Computed values

CaHg3O2 (#12) | r2SCAN meta-GGA | total magnetic moment per atom: 0.0 Bohr magnetons per atom
Hf2Ti2N3 (R-3m) | r2SCAN meta-GGA | G: 133 GPa | modulus of elasticity in tension: 335 GPa
RbPaO3 (#221) | HSE06 hybrid DFT | calculated band gap: 5.0 eV
TaOBr3 (P42/mnm), (310) surface | r2SCAN+rVV10 | specific surface energy: 0.2 J/m2
Ti2AlC (R-3m) | r2SCAN meta-GGA | cell volume per atom: 14 Å^3/atom
LiCuAl2Ge4N8 (P1) | r2SCAN meta-GGA | total magnetic moment per atom: 0.0 Bohr magnetons per atom
HfSi2N4 (0001) (#164) | r2SCAN meta-GGA | E_vac − E_VBM: 6.5 eV
ZrN (#194) | r2SCAN meta-GGA | heat of formation: -2.0 eV/atom [lab value: ZrN (Fm-3m): formation enthalpy = -368.4 kJ/mol (298 K)]
CoPdSn2Te2 (#14) | r2SCAN meta-GGA | cell volume per atom: 22 Å^3/atom
Li3SrAlO4 (#2) | an estimate of Ce³⁺'s light (PBEsol ΔSCF and a learned potential's force constants) | estimated Ce³⁺ Stokes shift: 0.20 eV | estimated FWHM of each of the two Ce³⁺ emission bands at 300 K: 182 meV
Ti2Ta2AlC3 (0001) (#186) | r2SCAN meta-GGA | specific surface energy: 2.3 J/m2
CrO2 (#205) | r2SCAN meta-GGA | heat of formation: -2.0 eV/atom [lab value: CrO2 (P42/mnm): formation enthalpy = -582.8 kJ/mol, or -2.013 eV/atom (298 K)]
Sr2Nb6OF16 (#87) | DD-r2SCANH with spin-orbit coupling | calculated band gap: 2.7 eV
Ag4FeIr3(SO4)8 (#12) | r2SCAN meta-GGA (remark: the magnetic order is undecided) | maximum local magnetic moment: 3.92 μB | magnetization: 0.10 T | energy advantage of parallel spin alignment over the best alternative arrangement: 0.0 meV per magnetic atom
Ta4BeB7 (#194), H(i) | r2SCAN meta-GGA | binding energy of a single interstitial H atom: -2.11 eV | change in cell volume induced by one extra hydrogen atom: 2.6 Å³ | change in the cell's net magnetic moment due to a single hydrogen interstitial: 0.00 μB
ZrRuPo (F-43m) | r2SCAN meta-GGA | bulk elastic modulus: 136 GPa
TiTaCo (I4mm), (110) surface | DFT (PBEsol) | WF: 4.2 eV
Hg (21-31) (#166) | r2SCAN meta-GGA (remark: perhaps lowered by a distortion) | specific surface energy: 0.3 J/m2
LiMg2CdAlS5 (#9), Ag(Cd) | the study of a defect (r2SCAN+rVV10, along one configuration coordinate) | width of the acceptor-related luminescence band at room temperature: 0.37 eV | defect electron-phonon coupling strength (Huang-Rhys S): 10.1
Zr2NbO2N3 (110) (#63) | r2SCAN meta-GGA | E_vac − E_VBM: 5.8 eV
LaTh2ON3 (0001) (#166) | r2SCAN+rVV10 | ionisation potential from a semi-local functional: 3.64 eV | CBM depth below vacuum (semi-local functional): 2.01 eV
SnB4O7 (Pmn21) | r2SCAN meta-GGA | G: 126 GPa | modulus of elasticity in tension: 293 GPa
Lu2Hf3 (P21/m) | r2SCAN meta-GGA | heat of formation: 0.1 eV/atom
Nb2Se (#12) | r2SCAN meta-GGA | G: 50 GPa | modulus of elasticity in tension: 130 GPa